{"compound": "PbBr2", "space_group": "P-3m1", "system": "sheet, 2 layers", "method": "rev-vdW-DF2", "ionization energy [eV]": 7.07}
{"compound": "MnFeNi", "space_group": "P3m1", "method": "MEAM (force field)", "elastic constant C44 [GPa]": 43.65, "Poisson's ratio (Hill average)": 0.349, "longitudinal speed of sound in a polycrystal [km/s]": 5.458, "transverse speed of sound in a polycrystal [km/s]": 2.630, "elastic Debye temperature [K]": 387.3}
{"compound": "zinc-blende SnGe(110) surface", "system": "8.8 Å layer with hydrogen surface passivation", "method": "GGA-PBE", "distance between the film's outermost nuclei other than H [Å]": 6.484, "shortest distance between two atoms other than H [Å]": 2.661}
{"compound": "BaSrPb6", "space_group": "Fm-3m", "method": "LAK", "remark": "doubtful: it includes the strain energy of another functional's geometry", "energy of formation [eV/atom]": -0.36}
{"compound": "α-platinum dioxide", "space_group": "P-3m1", "system": "nanosheet, thickness of 2 layers", "method": "rev-vdW-DF2", "cleavage energy [J/m2]": 0.39}
{"compound": "SnGeO4(001) surface", "space_group": "P21/c", "system": "7.4 Å thick layer", "method": "PBE+D3(BJ)", "electron affinity [eV]": 6.42}
{"compound": "BiSbSeTe2", "space_group": "Cm", "method": "MACE-MPA-0 (machine-learned potential)", "energy of formation [eV/atom]": -0.26}
{"compound": "wurtzite magnesium telluride(11-20) surface", "space_group": "P63mc", "system": "9.2 Å thick layer", "method": "r2SCAN+D4", "ionization energy [eV]": 6.20}
{"compound": "MnP-type iridium monosilicide", "space_group": "Pnma", "method": "GGA-PBEsol", "lattice constant a [Å]": 5.533, "lattice constant b [Å]": 3.243, "lattice constant c [Å]": 6.261, "density [g/cm³]": 13.03, "mean distance to the nearest neighbour [Å]": 2.412, "shortest distance between two atoms [Å]": 2.412, "expt.": "a = 5.546 Å (powder, on the paper's own axes), density = 13.1 g/cm³"}
{"compound": "CaSc2ZrO6", "space_group": "P21/c", "system": "(010) surface, 10.3 Å film", "method": "GGA-PBEsol", "mean distance to the nearest neighbour [Å]": 2.025, "distance between the film's outermost nuclei [Å]": 10.02, "shortest distance between two atoms [Å]": 1.904}
{"compound": "GaS", "system": "sheet", "method": "PBE+D4", "electron affinity [eV]": 3.92}
{"compound": "ZnGeN2 (zinc germanium nitride)", "space_group": "R3m", "method": "GGA-PBE", "volume [Å³/atom]": 12.0, "expt.": "ZnGeN2 (Pna21): volume = 11.40 Å³/atom (diffraction)"}
{"compound": "Fe2STe", "space_group": "P21/m", "method": "PBE+D3(BJ)", "remark": "doubtful", "energy of formation [eV/atom]": -0.30}
{"compound": "ZrPtSi", "space_group": "Pnma", "method": "DFT-LDA", "volume [Å³/atom]": 15.9, "expt.": "volume = 16.17 Å³/atom (295 K, diffraction)"}
{"compound": "ilmenite-type zinc metastannate(10-11) surface", "system": "8.8 Å thick layer", "method": "HSE06@PBE", "calculated band gap [eV]": 2.69, "expt.": "bulk ZnSnO3 (R-3): band gap = 3.7 eV (powder, optical absorption)"}
{"compound": "Al2AsP", "space_group": "P-4m2", "method": "GFN1-xTB (tight binding)", "volume [Å³/atom]": 21.4}
{"compound": "TaWGe2Si2", "system": "(100) film, about 8 Å thick (on the ordered crystal's own axes), with C for the outermost Ge", "method": "rev-vdW-DF2", "remark": "doubtful", "density of states within about 0.2 eV of the Fermi level [states/eV per atom]": 0.519}
{"compound": "TiSiO4 (titanium orthosilicate)", "space_group": "P2", "method": "r2SCAN meta-GGA", "remark": "doubtful: it includes the strain energy of another functional's geometry", "energy of formation [eV/atom]": -3.12}
{"compound": "LaYRu6Si4", "space_group": "P6/mmm", "method": "GGA-PBEsol", "volume [Å³/atom]": 16.0}
{"compound": "RbNbSe3", "space_group": "Pm", "method": "GGA-PBEsol", "lattice constant a [Å]": 5.291, "lattice constant b [Å]": 4.827, "lattice constant c [Å]": 5.291}
{"compound": "MgGeN2", "space_group": "P3m1", "system": "(11-20) surface, 4.8 Å film", "method": "GGA-PBEsol", "ionization energy [eV]": 5.26}
{"compound": "ferroelectric LiNbO3", "space_group": "R3c", "system": "neutral Nb vacancy, 40-atom cell, from the pure elements", "method": "GGA-PBE", "defect formation energy [eV]": 16.72}
{"compound": "In2Ga3PAs4(11-20) surface", "space_group": "R3m", "system": "8.2 Å thick layer", "method": "PET-OMAD-S (machine-learned potential)", "surface energy [J/m2]": 0.59}
{"compound": "Co (cobalt)", "space_group": "Fm-3m", "system": "(311)-oriented surface, 10.4 Å thick layer", "method": "GGA-PBEsol", "net moment [μB/atom]": 1.67}